Computed values

Calculations on Zr$_{3}$SiO$_{8}$ [P$\bar{4}$3m] with HSE06@PBE yield a computed minimum direct band gap of 5.968 eV. Calculations on ordered AlSe$_{0.5}$S$_{0.5}$ [P$\bar{6}$m2] (-1.5% (0001) biaxial strain) with PBE+D3(BJ) yield a strain-induced change in total energy of 4.081 meV/atom and an average in-plane normal stress (+ tensile, − compressive) of -1.933 GPa. Calculations on wurtzite indium(III) nitride with PET-OMat-S (machine-learned potential) yield a mean atomic volume of 16 Å^3/atom. Experimentally, InN (P63mc) has a volume of 15.39 Å³/atom (diffraction). With CHGNet 0.3.0+D3(BJ) (machine-learned potential), we obtain for beryllium chloride (BeCl$_{2}$) [P$\bar{3}$m1] a mean atomic volume of 17 Å^3/atom. As measured, BeCl2 (Ibam) has a volume of 22.58 Å³/atom (diffraction). With GGA-PBEsol, we obtain for SnCSi14 [P-42m] (remark: doubtful: the gap is so narrow that the bands may be crossed or inverted) a computed minimum direct band gap of 0.036 eV. Calculations on TiMoN2 [P-3m1] with GGA-PBE yield a density of 7.205 g cm⁻³, a ⟨d$_{NN}$⟩ of 2.148 Å, a unit-cell edge length a of 2.865 Å, a unit-cell parameter c of 5.571 Å and an average Ti-site bond length (6 nearest neighbors) of 2.133 Å. With GGA-PBE, we obtain for Li$_{2}$CoCl$_{4}$ [Cmmm] a magnetic moment of 0.4 μB/atom. As measured, it has a saturation moment per atom of 0.34 μB (powder, in a saturating field, 2.5 K, SQUID magnetisation at 70 kOe). With LDA (VWN), we obtain for CaMgMn$_{2}$Bi$_{4}$ [Pmm2] a maximum local spin moment of 3.433 μB. With DFT-LDA, we obtain for ordered AlIn$_{0.5}$Ga$_{0.5}$O$_{3}$ [R3] an electron band mass of 0.33 m0. With GGA-PBEsol, we obtain for alpha-Ga2O3 [R-3c] (+0.75% uniaxial strain along [1-100]) a strain-induced change in total energy of 0.446 meV/atom and a uniaxial normal stress (compression negative) of 2.086 GPa. Calculations on MgZnO2 [Pmc21] (+1% uniaxial strain along [100]) with PET-MAD-S 1.6 (machine-learned potential) yield a strain-induced change in total energy of 0.453 meV/atom and a uniaxial normal stress (compression negative) of 1.228 GPa. Calculations on rocksalt titanium mononitride (-1% (001) biaxial strain) with GFN1-xTB (tight binding) yield a mean atomic volume of 9 Å^3/atom. Experimentally, unstrained TiN (Fm-3m) has a volume of 9.49 Å³/atom (diffraction). Calculations on InGa$_{5}$P$_{3}$As$_{3}$ [Pm] (uniaxial strain ∥ [100]: -3%) with GFN1-xTB (tight binding) yield a mean atomic volume of 23 Å^3/atom. With r2SCAN meta-GGA, we obtain for TiRuO$_{3}$ [R3c] (uniaxial strain ∥ [0001]: -1%) a mean ε$_{trans}$ of 0.513 %. Calculations on ZnGa6SiN8 [P-42m] with GFN1-xTB (tight binding) yield a VRH shear modulus G of 50.07 GPa, a VRH Young's modulus of 127.8 GPa, an elastic constant C$_{11}$ of 143.1 GPa, an elastic constant C$_{12}$ of 72.13 GPa, an elastic constant C$_{13}$ of 70.74 GPa and an elastic constant C$_{33}$ of 145.3 GPa. With HSE03, we obtain for TiGeO$_{4}$ [Cmmm] (using the HfGeO$_{4}$ cell parameters) a computed electronic band gap of 2.3 eV.